DFT results

When NbRu2Mo5 [I4/mmm] is calculated with MS-PBEl, the mean density of states in a window of roughly ±0.2 eV centred on E_F is 1.190 states/eV per atom.
We ran AK13 on Be4Mg3Se2Te5 [R3m] and found that its theoretical minimum direct band gap is 2.761 eV.
When Al₂PbBr₆ [R3] is calculated with LDA, the electron effective mass m* is 1.35 mₑ.
When Be₂C₃ [Pnnm] is calculated with DD-RSH-CAM+SOC, the theoretical minimum direct band gap is 3.311 eV.
When Hf3CB2 [I4/mmm] is calculated with r2SCAN, the ρ(300 K) is 9 uOhm cm.
We ran r2SCAN+rVV10 on CaLaAu₂As₂ [P3̄m1] and found that its atomic volume is 23 Å^3/atom.
We ran r2SCAN on Ti2GaC [R-3m] and found that its resistivity–mean free path product in the basal plane is 12.21 10⁻¹⁶ Ω m² and its ρλ along the c-axis is 40.18 10⁻¹⁶ Ω m².
When LiInO₂ [I4̄2d] is calculated with LDA, the electron effective mass m* is 0.31 mₑ.
When Ti2InB2 [Cmmm] is calculated with r2SCAN, the lattice parameter a is 3.058 Å, the b lattice parameter is 12.61 Å, the unit-cell edge length c is 3.273 Å, the crystallographic density D_x is 6.111 g/cm3 and the mean nearest-neighbour distance is 2.155 Å.
When Si (Fd-3m) is measured, the highest zone-centre phonon is 521 cm⁻¹ (at room temperature, by Raman spectroscopy). When Si-III is calculated with r2SCAN (remark: without LO-TO splitting), the highest phonon wavenumber at q = 0 (without LO–TO splitting) is 457 cm-1.
We ran r2SCAN on Zn₃Sn₂Te₅ [C2/m] and found that its formation energy per atom is -0.2 eV atom⁻¹.
When In₅P₂AsBi₂ [R3m] is calculated with HISS, the atomic volume is 30 Å^3/atom.
When Pb₂CdI₆ [P3̄1m] (under biaxial strain of -2.25% in the (0001) plane, other dimensions fixed) is calculated with HSE06+D3 (remark: without LO-TO splitting), the highest phonon wavenumber at q = 0 (without LO–TO splitting) is 125 cm-1.
We ran r2SCAN on BeCdO₂ [I4̄2d] (uniaxial [100] strain of -1%) and found that its elastic strain energy is 0.459 meV per atom and its σ_uniaxial (tensile > 0) is -1.360 GPa.
We ran HISS on V7Ge [Pm-3] and found that its theoretical band gap E_g is 0.0 eV.
When Ba₂Au₄ZnGaIn₂ [C222] ((001) plane strained biaxially by +2%) is calculated with HSE12s, the elastic strain energy is 1.993 meV per atom and the average in-plane stress (σ_xx + σ_yy)/2 (tensile > 0) is 0.778 GPa.